DFT results

Within vdW-DF-C09, MoAl<sub>5</sub> (P6<sub>3</sub>22, No. 182) (+1% [0001] uniaxial strain) is found to have a density of states within about 0.4 eV of the Fermi level of 0.201 states/eV per atom.

Within DFT (PBE), InCuH2O2 (P-4m2) (at 6 GPa) is found to have a change in volume of -7.954 %.

δ3-MoN was studied in DFT (r2SCAN), where its volume equals 10 Å³ per atom. As measured, it has a volume of 10.01 Å³/atom (diffraction).

CaPbTi<sub>2</sub>O<sub>6</sub> (I-42m, No. 121) was studied in DFT (PBE) (remark: doubtful), where its electron effective mass equals 0.84 electron masses.

Ge<sub>2</sub>N<sub>2</sub>O (Cmc2<sub>1</sub>, No. 36) (+1.2% equibiaxial strain in (100)) was studied in MACE-MPA-0 (machine-learned potential), where its volume equals 14 Å³ per atom. Experiment gives unstrained Ge2N2O (Cmc21) a volume of 13.68 Å³/atom (diffraction).

wurtzite CdS (P63mc) (-1.6% uniaxial strain along [11-20]) was studied in PBE0, where its calculated band gap equals 2.7 eV. Measurements on unstrained CdS (P63mc) find a band gap of 2.42 eV.

Cs<sub>4</sub>CdPb<sub>3</sub>Br<sub>12</sub> (Im-3m, No. 229) (-1.2% equibiaxial strain in (001)) was studied in DFT (r2SCAN) (remark: doubtful), where its hole mass (harmonic mean over directions) equals 0.311 m_e.

CdSbScS<sub>4</sub> (I-4, No. 82) was studied in DFT (PBE), where its hole mass (harmonic mean over directions) equals 0.927 m_e.

L12 Pt<sub>3</sub>Mn (Pm-3m, No. 221) was studied in CHGNet 0.3.0 (machine-learned potential), where its longitudinal speed of sound in a polycrystal equals 3.224 km/s, its transverse speed of sound in a polycrystal equals 1.119 km/s and its elastic Debye temperature equals 152.8 K.

Within PET-MAD-S 1.6 (machine-learned potential), Ga<sub>5</sub>InP<sub>6</sub> (P3m1, No. 156) is found to have a lowest optical phonon at the zone centre (negative if imaginary) of 43.21 cm⁻¹.

Ni<sub>3</sub>Ag<sub>3</sub>Sn<sub>2</sub> (P-4m2, No. 115) (-3% equibiaxial strain in (110)) was studied in DFT (PBE), where its density of states within about 0.2 eV of the Fermi level equals 0.541 states/eV per atom.

Sc<sub>5</sub>Al<sub>2</sub>N<sub>7</sub> (R-3m, No. 166) was studied in PET-OMat-S (machine-learned potential), where its shear modulus (Hill average) equals 146.3 GPa, its Young's modulus (Hill average) equals 353.6 GPa, its elastic constant C11 equals 407.8 GPa, its elastic constant C12 equals 113.6 GPa, its elastic constant C13 equals 80.91 GPa and its elastic constant C33 equals 454.9 GPa.

Within HSE06@PBE, high quartz (SiO<sub>2</sub>) (-4.5% [1-100] uniaxial strain) is found to have a calculated band gap of 7.4 eV. As measured, unstrained SiO2 (quartz, P3121) has a band gap of 9.0 eV (approximate).

ordered Bi<sub>2</sub>S<sub>0.5</sub>Se<sub>0.5</sub>Te<sub>2</sub> (C2/m, No. 12) (external pressure of 4 GPa) was studied in hybrid DFT (HSE06), where its calculated band gap equals 0.2 eV.

Within DFT (LDA), In<sub>2</sub>Al<sub>4</sub>N<sub>5</sub>Sb (P3m1, No. 156) (+1% equibiaxial strain in (0001)) is found to have a volume of 14 Å³ per atom.

Within optB88-vdW, hexagonal close-packed Mo is found to have a density of states at the Fermi level of 1.299 states/eV per atom, a mean Fermi velocity of 5.322 10⁵ m/s and an energy relative to the bcc structure of 423.7 meV/atom.

ordered AlSb<sub>0.25</sub>As<sub>0.75</sub> (P-43m, No. 215) was studied in HSE06@PBE, where its calculated smallest direct gap equals 1.337 eV.

NiAgCuAl (F-43m, No. 216) was studied in PW91, where its density of states within about 0.2 eV of the Fermi level equals 0.444 states/eV per atom and its mean Fermi velocity equals 7.809 10⁵ m/s.

TaMo3Se8 (P-6m2) (-1.6% biaxial strain in the (0001) plane) was studied in DFT (PBE) (remark: doubtful), where its density of states within about 0.4 eV of the Fermi level equals 0.215 states/eV per atom.

zinc-blende GaAs (F-43m) (+4.5% shear strain between [110] and [001]) was studied in DFT (PBEsol), where its mean distance to the nearest neighbour equals 2.429 Å, its shortest distance from As to its first shell of neighbours equals 2.429 Å and its longest distance from As to its first shell of neighbours equals 2.475 Å.

Within DFT (r2SCAN), NbCo<sub>2</sub>Al (P4/mmm, No. 123) (in the MoCo<sub>2</sub>Al lattice) is found to have a density of states within about 0.2 eV of the Fermi level of 0.601 states/eV per atom and a mean Fermi velocity of 4.647 10⁵ m/s.

Within DFT (PBE), YGa<sub>2</sub>N<sub>3</sub> (P-3m1, No. 164) is found to have a volume of 11 Å³ per atom.

ordered HfSSe<sub>0.5</sub>Te<sub>0.5</sub> (P3m1, No. 156) (+2.4% biaxial (0001) strain at constant perpendicular cell length) was studied in rev-vdW-DF2 (remark: doubtful), where its density of states within about 0.2 eV of the Fermi level equals 0.272 states/eV per atom.

A 2D form of TlGaSSe was studied in BLYP (remark: doubtful), where its electron affinity equals 4.7 eV.